First-principles data

Task: estimate the PBE result for MgSeO<sub>3</sub> [Pnma, orthorhombic].
Answer: enthalpy of formation -1.60 eV/atom
When MgSeO3 (phase not stated) is measured, the formation enthalpy is -899.75 kJ/mol (298 K).

Task: estimate the r2SCAN result for Li<sub>3</sub>SbO<sub>4</sub> [C2/c, monoclinic].
Answer: enthalpy of formation -2.00 eV/atom

Q: What does r2SCAN give for CuLiNa<sub>2</sub>Te<sub>2</sub> [P-4m2, tetragonal]?
A: The enthalpy of formation is -0.89 eV/atom.

Task: estimate the r2SCAN result for SnLi<sub>8</sub>B [R-3m, rhombohedral].
Answer: mean atomic volume 15.4 Å3/atom

Q: What does r2SCAN give for In<sub>2</sub>ZnPd<sub>3</sub>Zr<sub>2</sub> [P-4m2, tetragonal]?
A: The mean atomic volume is 17.8 Å3/atom.

Q: What does HSEsol give for SnIn<sub>4</sub>TeBr<sub>4</sub> [I4/m, tetragonal]?
A: The calculated direct gap E<sub>g</sub>^dir is 1.29 eV, the volumetric mass density is 5.13 g/cm^3 and the energy relative to competing phases is 83 meV atom⁻¹.

Task: estimate the r²SCAN+rVV10 result for ScFeCsTe<sub>3</sub> [Cmcm, orthorhombic].
Answer: mean atomic volume 33.0 Å3/atom

Q: What does r2SCAN give for CsNiC<sub>2</sub>N<sub>2</sub> [C2/m, monoclinic] (remark: the magnetic order is undecided)?
A: The maximum local magnetic moment is 0.88 μ_B, the saturation magnetisation μ_0M_s is 0.09 T and the energy gain of the FM state over the most stable alternative spin configuration is 0.0 meV per magnetic atom.

Task: estimate the HSE06+D3 result for MnCoSe<sub>2</sub> [R3m, rhombohedral].
Answer: maximum local magnetic moment 4.30 μ_B, saturation magnetisation μ_0M_s 0.00 T and energy gain of the FM state over the most stable alternative spin configuration -137 meV per magnetic atom

Q: What does r2SCAN give for Pd<sub>2</sub>F<sub>5</sub> [C2, monoclinic]?
A: The enthalpy of formation is -1.41 eV/atom.

Task: estimate the r²SCAN+U fit to orders, Monte Carlo result for α-MnSrO<sub>3</sub> [P6<sub>3</sub>/mmc, hexagonal] (transition: Néel).
Answer: T_N (fit to magnetic configurations) 150 K
When it is measured, the Néel temperature is 278 K.

Q: What does r2SCAN give for CaNaAsO<sub>4</sub> [Pnma, orthorhombic]?
A: The volumetric mass density is 3.37 g/cm^3, the energy relative to competing phases is -46 meV atom⁻¹ and the crystal binding energy relative to isolated atoms is 4.79 eV/atom.

Q: What does r²SCAN+U give for La2CoO4 [I4/mmm]?
A: The maximum local magnetic moment is 2.47 μ_B, the saturation magnetisation μ_0M_s is 0.00 T and the energy gain of the FM state over the most stable alternative spin configuration is -103.5 meV per magnetic atom.
Experimentally, La2CoO4 (Cmce) has an ordered moment of 2.9 μB (for Co).

Task: estimate the r2SCAN result for RhAuBi4 [Cm].
Answer: incompressibility 53 GPa

Task: estimate the PBEsol result for ThNdGeP [I4<sub>1</sub>md, tetragonal] (remark: 4f moments left out).
Answer: net spin moment 0.00 μB per atom

Q: What does PBE give for Rb2Se [P42/mnm]?
A: The net spin moment is 0.00 μB per atom.

Q: What does r2SCAN give for Li<sub>4</sub>Ca<sub>2</sub>O<sub>7</sub>B<sub>2</sub> [C2/m, monoclinic]?
A: The mean atomic volume is 10.7 Å3/atom.

Task: estimate the r2SCAN result for CeSiO4 [I41/amd].
Answer: incompressibility 167 GPa
In experiments on CeSiO4 (I41/amd), the bulk modulus is 171 GPa (zircon, powder, 300 K, high-pressure synchrotron XRD).

Task: estimate the GW (G0W0 from r²SCAN) result for NbLuSr<sub>2</sub>O<sub>6</sub> [P2<sub>1</sub>/c, monoclinic].
Answer: calculated band-gap energy 5.31 eV

Task: estimate the HSE06 result for MgAg<sub>2</sub>Cl<sub>4</sub> [Cmmm, orthorhombic].
Answer: calculated band-gap energy 3.04 eV

Q: What does r2SCAN give for CaF<sub>2</sub> [P4<sub>2</sub>/mnm, tetragonal]?
A: The enthalpy of formation is -4.16 eV/atom.
As measured, CaF2 (fluorite, Fm-3m) has a formation enthalpy of -1219.6 kJ/mol (298 K).

Task: estimate the r2SCAN result for Cr2Ir3 [P-3m1].
Answer: enthalpy of formation -0.16 eV/atom

Q: What does r2SCAN give for Al<sub>3</sub>PdMg<sub>2</sub>La<sub>4</sub> [Immm, orthorhombic]?
A: The volumetric mass density is 4.75 g/cm^3, the energy relative to competing phases is 91 meV atom⁻¹, the crystal binding energy relative to isolated atoms is 3.81 eV/atom and the N(E<sub>F</sub>) is 0.81 per eV per atom.

Q: What does r2SCAN give for InCdHg<sub>4</sub>Ba<sub>2</sub> [R-3m, rhombohedral]?
A: The enthalpy of formation is -0.45 eV/atom.